Computed values

- Zr2CN [Pmmm], on the lattice of Nb2CN: DFT-PBE mean density of states in a window of roughly ±0.4 eV centred on EF 0.197 states/eV per atom
- TaVCN [R3m]: PET-OMat-S (machine-learned potential) cell volume per atom 10.1 Å³/atom
- CaCo2Zn9 [P6/mmm], -3.6% biaxial strain in the (0001) plane, other dimensions held: DFT-PBEsol average nearest-neighbour interatomic distance 2.448 angstrom, min. Zn–1NN distance 2.319 angstrom, d_max from Zn to its first coordination shell 3.008 angstrom
- IrHf2NbO8 [Cmm2, No. 35]: DFT-r2SCAN a 6.742 angstrom, unit cell dimension b 6.761 angstrom, unit-cell edge length c 6.279 angstrom, density 8.936 g/cm³, average nearest-neighbour interatomic distance 2.012 angstrom
- Co2Pt3Si10 [I4/mmm], -2.4% biaxial strain in the (001) plane: DFT-r2SCAN a 3.767 angstrom, unit-cell edge length c 29.98 angstrom, density 7.681 g/cm³, average nearest-neighbour interatomic distance 2.360 angstrom, min. Si–1NN distance 2.293 angstrom, d_max from Si to its first coordination shell 2.664 angstrom
- monoclinic HfO2 [P2_1/c, No. 14], biaxial ε∥ = +0.75%, (001) plane: SevenNet-0 (machine-learned potential) E_strained − E_unstrained 1.607 meV per atom, ⟨σ∥⟩ (tension positive) 2.927 GPa
- ordered Na0.5Li0.5Ta0.5Nb0.5O3 [R3, No. 146]: MACE-MPA-0+D3(BJ) (machine-learned potential) C44 60.87 GPa, isotropic Poisson ratio (VRH) 0.259, polycrystalline longitudinal sound velocity 5.945 km s⁻¹, shear sound speed (polycrystalline) 3.392 km s⁻¹, Debye temperature from elastic constants 497.3 K
- C, nanosheet, εxx = +3%, other strain components zero, x ∥ shortest lattice vector: LCBOP (force field) E_strained − E_unstrained 22.51 meV per atom, uniaxial membrane stress (negative in compression) 8.827 N/m
- ordered Ga0.5Al0.5N [Cm, No. 8]: DFT-PBE cell volume per atom 11.2 Å³/atom
- BiSbSe3 [R3m]: DFT (LDA) polycrystalline shear modulus in the Voigt-Reuss-Hill approximation 29.45 GPa, Hill-averaged Young's modulus 73.12 GPa, C11 101.0 GPa, C12 27.89 GPa, C13 30.52 GPa, C33 58.00 GPa
- ordered PbS0.5Se0.5 [Pmm2, No. 25]: DFT-PBE electron band mass 0.13 m0
- CuAu-ordered CuInS2, pressure: 2 GPa: DFT-PBEsol C44 34.54 GPa, isotropic Poisson ratio (VRH) 0.364, polycrystalline longitudinal sound velocity 4.909 km s⁻¹, shear sound speed (polycrystalline) 2.268 km s⁻¹, Debye temperature from elastic constants 278.9 K; vs measured: CuInS2 (I-42d) at ambient pressure: Debye temperature = 273 K (calorimetric, low-temperature heat capacity)
- ordered SnS1.25Se0.75 [Cm, No. 8]: DFT-PBEsol calculated band gap 0.50 eV; vs measured: SnS1.25Se0.75 (alloy, P-3m1): optical gap = 1.71 eV (300 K, piezoreflectance)
- β-Si3N4 [P6_3/m, No. 176]: DFT (LDA) (remark: doubtful: it includes the strain energy of another functional's geometry) E_form -1.48 eV per atom; vs measured: formation enthalpy = -828 kJ/mol (powder, 298.15 K, fluorine combustion calorimetry)
- Pt3Cd3Zn2 [Pmm2, No. 25]: DFT-PBEsol density 13.54 g/cm³, average nearest-neighbour interatomic distance 2.780 angstrom, a 4.489 angstrom, unit cell dimension b 5.701 angstrom, unit-cell edge length c 5.049 angstrom, mean radius of the first coordination shell around the zinc site 2.792 angstrom
- tausonite (SrTiO3): LAK cell volume per atom 12.3 Å³/atom; vs measured: volume = 11.91 Å³/atom (diffraction)
- GeBi2Te4, nanosheet: DFT-r2SCAN (remark: doubtful: it includes the strain energy of another functional's geometry) E_form -0.15 eV per atom
- Ni2H [R-3m, No. 166], uniaxial [0001] strain of +1%: BLYP mean density of states in a window of roughly ±0.2 eV centred on EF 1.150 states/eV per atom, average band velocity magnitude at EF 2.149 10⁵ m/s, spin polarization near EF -50.03 %, largest local magnetic moment (spin contribution) 0.191 μB
- TiPtAl2 [Pmc2_1, No. 26]: vdW-DF-C09 (remark: doubtful: it includes the strain energy of another functional's geometry) E_form -0.62 eV per atom
- LaYTi2O6 [P4/mmm, No. 123], in the LaYAl2O6 lattice: DFT-PBE average nearest-neighbour interatomic distance 2.037 angstrom, average distance from the Ti site to its 6 nearest neighbors 1.884 angstrom
- TiSiC2 [Cm, No. 8], biaxial ε∥ = +2.4%, (001) plane: PET-OMat-S (machine-learned potential) E_strained − E_unstrained 13.24 meV per atom, ⟨σ∥⟩ (tension positive) 7.247 GPa
- WNb2Mo3Co7 [R3m], -0.75% biaxial strain in the (11-20) plane: DFT-r2SCAN (remark: doubtful) E_strained − E_unstrained 1.871 meV per atom, ⟨σ∥⟩ (tension positive) -2.913 GPa
- AgIn4 [I4/mmm, No. 139], in the CuIn4 lattice: DFT-r2SCAN mean density of states in a window of roughly ±0.2 eV centred on EF 0.394 states/eV per atom
- ordered Mg0.75Zn0.25O [R-3m, No. 166]: DFT-HSE06 calculated band gap 4.87 eV